At the r²SCAN+D3(BJ) level, CdIn2S4 in R3m shows an atomic volume of 24.2 Å³/atom. Experiment gives CdIn2S4 (Fd-3m) a volume of 22.48 Å³/atom (diffraction).
At the DFT (LDA) level, C6H8N2O3 in C2/c (at a pressure of 1.5 GPa) (remark: doubtful) shows a me* of 3.89 m_e.
At the DFT-HSE06 level, KRb3Li4Te4 in I4mm (-0.5% biaxial strain in the (001) plane) shows a lattice parameter a of 6.918 angstrom, a c lattice constant of 15.89 angstrom, a theoretical density of 3.639 g/cm3, an average distance from each atom to its closest neighbor of 3.114 angstrom, a shortest Rb–neighbor distance in the first coordination shell of 3.633 angstrom and a d_max from Rb to its first coordination shell of 3.787 angstrom.
At the TASK level, ordered Sn0.5625Si0.4375 in P3m1 ((0001)-plane biaxial strain: +1.5%) shows an average DOS within approximately ±0.4 eV of the Fermi level of 0.090 states/eV per atom.
According to WC, Pb3CdSe4 in I4/mmm (at 6 GPa) has an atomic volume of 25.2 Å³/atom.
According to MACE-MPA-0 (machine-learned potential), ordered YTa0.75Nb0.25O4 in C2 has a formation enthalpy of -3.39 eV per atom.
According to DFT-PBEsol, MoW2Ge in Ama2 has an atomic volume of 15.0 Å³/atom.
At the DFT-r2SCAN level, cubic pyrochlore Pb2Ta2O7 shows a Poisson's ratio (Voigt–Reuss–Hill average) of 0.275, a vL (polycrystal) of 5.565 km s⁻¹, a S-wave velocity of the polycrystalline material of 3.101 km s⁻¹ and a Debye temperature from elastic wave velocities of 426.0 K.